First-principles data

Task: estimate the r²SCAN+rVV10 result for K2Ag2MgCl6 (R-3m).
Answer: conduction-band effective mass 0.40 m_e

Task: estimate the r²SCAN+rVV10 result for Tl2AuSn3S8 (R3m).
Answer: total m_s (with SOC) 0.40 μB per formula unit

Q: What does HSE06 give for C9H13FN6O3 (P-1)?
A: The theoretical minimum direct energy gap is 4.10 eV and the theoretical SOC-corrected band gap is 4.05 eV.

Q: What does r2SCAN give for Na3Cd2SbO6 (C2/m)?
A: The G-modulus is 49.9 GPa, the Young modulus is 127 GPa, the Poisson's ratio ν is 0.27, the density is 5.64 g/cm3, the incompressibility K is 89.9 GPa and the universal anisotropy factor A_U is 0.63.

Task: estimate the r2SCAN result for LaCuZn2 (Cmcm).
Answer: mean Bader effective charge Q_B of La 1.33 e, mean Bader effective charge Q_B of Cu -0.64 e and mean Bader effective charge Q_B of Zn -0.34 e

Q: What does r2SCAN give for La2IrAu3Ga4 (P-4m2)?
A: The average Bader volume of La is 21.9 Å³, the average Bader volume of Ir is 23.9 Å³, the average Bader volume of Au is 24.9 Å³ and the average Bader volume of Ga is 15.1 Å³.

Task: estimate the r²SCAN+rVV10 result for Cs2NaScSb2 (Ibam).
Answer: average Bader volume of Cs 43.0 Å³, average Bader volume of Na 10.9 Å³, average Bader volume of Sc 14.1 Å³ and average Bader volume of Sb 60.1 Å³

Q: What does r2SCAN give for TlPaGeO5 (C2/c)?
A: The Pa 5f PDOS per atom integrated over occupied states is 1.5, the occupied Pa 5f band center relative to the valence band maximum is -2.40 eV, the Ge 4s PDOS per atom integrated over occupied states is 0.6, the occupied Ge 4s band center relative to the valence band maximum is -7.43 eV, the Ge 4p PDOS per atom integrated over occupied states is 0.9 and the occupied Ge 4p band center relative to the valence band maximum is -4.24 eV.

Task: estimate the r2SCAN result for Ti6Pd7Al16 (Fm-3m).
Answer: DOS at E_F 0.27 per eV per atom

Q: What does r2SCAN give for Y2ScRu2 (Immm)?
A: The imaginary part of the interband dielectric function at 0.5 eV is 53, the imaginary part of the interband dielectric function at 0.75 eV is 43, the imaginary part of the interband dielectric function at 1 eV is 37, the imaginary part of the interband dielectric function at 1.25 eV is 26, the imaginary part of the interband dielectric function at 1.5 eV is 25 and the imaginary part of the interband dielectric function at 2 eV is 21.

Task: estimate the r²SCAN+U result for NiV11O18 (P1).
Answer: magnetic moment 0.63 μB per atom

Task: estimate the r2SCAN result for Li4RhIrGa2 (P-4m2).
Answer: nearest-neighbour bond length d(Ir–Ga) 2.56 Å, nearest-neighbour bond length d(Li–Ga) 2.56 Å, minimum Li–Li interatomic distance 2.57 Å and nearest-neighbour bond length d(Li–Rh) 2.57 Å

Task: estimate the HSE06 result for Zn3WN4 (I-42m).
Answer: theoretical band-gap energy 3.33 eV
As measured, Zn3WN4 (Pmn21) has a band gap of 4.0 eV (powder, diffuse reflectance).

Task: estimate the r²SCAN+rVV10 result for FrAgPaSe3 (Cmcm).
Answer: mean Bader effective charge Q_B of Fr 0.81 e, mean Bader effective charge Q_B of Ag 0.17 e, mean Bader effective charge Q_B of Pa 2.09 e and mean Bader effective charge Q_B of Se -1.02 e

Q: What does HSE06 give for C18H34N4O10U (P-1)?
A: The theoretical band-gap energy is 3.65 eV.

Q: What does r2SCAN give for CoIr8 (I4/mmm)?
A: The maximum local spin magnetic moment μ_spin within a sphere is 1.89 μ_B.

Q: What does r2SCAN give for La4Sn3 (I-43d)?
A: The bulk modulus B is 48 GPa.

Q: What does r²SCAN+rVV10 give for InNbCl6 (C2/m)?
A: The nearest-neighbour bond length d(Nb–Cl) is 2.36 Å and the nearest-neighbour bond length d(In–Cl) is 3.35 Å.

Q: What does r²SCAN+rVV10 give for C10H10CdCl4N2 (C2/c)?
A: The average Bader volume of N is 12.4 Å³, the average Bader volume of H is 4.6 Å³, the average Bader volume of Cd is 15.9 Å³, the average Bader volume of C is 9.9 Å³ and the average Bader volume of Cl is 30.9 Å³.

Q: What does r2SCAN give for Mg6Rh5Pd (Cmmm)?
A: The hyperbolic bandwidth is 0.00 eV and the average imaginary part of the interband relative permittivity (800–2500 nm) is 18.

Task: estimate the r2SCAN result for Ca2AgRuO6 (R3).
Answer: μ_0M_s 0.093 T

Q: What does r²SCAN+U give for A-site-ordered perovskite YbCu3Mn4O12?
A: The nearest-neighbour bond length d(Mn–O) is 1.92 Å, the nearest-neighbour bond length d(Cu–O) is 1.95 Å and the nearest-neighbour bond length d(Yb–O) is 2.51 Å.

Q: What does r2SCAN give for Hf3Ti2Rh3 (Immm)?
A: The volume is 17.2 A^3/atom.

Q: What does r2SCAN give for Hf2Pd2In (P4/mbm)?
A: The DOS at E_F is 0.47 per eV per atom.

Q: What does r²SCAN+rVV10 give for Tl3I2Cl (C2/c)?
A: The convex hull distance ΔE_hull is 40 meV atom⁻¹, the E_coh is 2.73 eV atom⁻¹, the density is 6.52 g/cm3 and the spin-orbit-corrected formation energy per atom is -0.764 eV atom⁻¹.

Q: What does r2SCAN give for Mg3RhIn3 (C2/m)?
A: The imaginary part of the interband dielectric function at 3 eV is 13 and the imaginary part of the interband dielectric function at 5 eV is 3.7.

Q: What does r²SCAN+rVV10 give for C14H26Cl4Hg2N2O4P2S2 (P-1)?
A: The nearest-neighbour bond length d(H–Cl) is 2.23 Å, the nearest-neighbour bond length d(Hg–S) is 2.47 Å and the nearest-neighbour bond length d(Hg–Cl) is 2.51 Å.

Task: estimate the r2SCAN result for Hf5MnCo4 (P4/mmm).
Answer: DOS at the Fermi level (SOC included) 0.45 per eV per atom and spin-orbit-corrected cohesive energy E_coh 5.53 eV atom⁻¹

Task: estimate the r2SCAN result for HfZr2NiAu2Al3 (Amm2).
Answer: wavelength of the dip in R(λ) 520 nm and reflectance at the local minimum of the reflection spectrum 49 %

Q: What does r²SCAN+U give for Np2CmO6 (C2)?
A: The volume is 13.5 A^3/atom.

Q: What does r2SCAN give for Li3SbS4 (lithium tetrathioantimonate) (I-42m)?
A: The slope of E_g versus pressure is -1.6 meV/GPa, the theoretical V(dE_g/dV) is 0.05 eV, the theoretical dE_g^dir/d ln V is -0.83 eV and the incompressibility K is 31.4 GPa.

Task: estimate the r2SCAN result for ScSe2 (C2/m).
Answer: electron effective mass m_e* at 19° from the (001) normal 0.31 m_e, electron m* (∥ b) 0.58 m_e and conduction-band effective mass at 19° from the a axis 1.2 m_e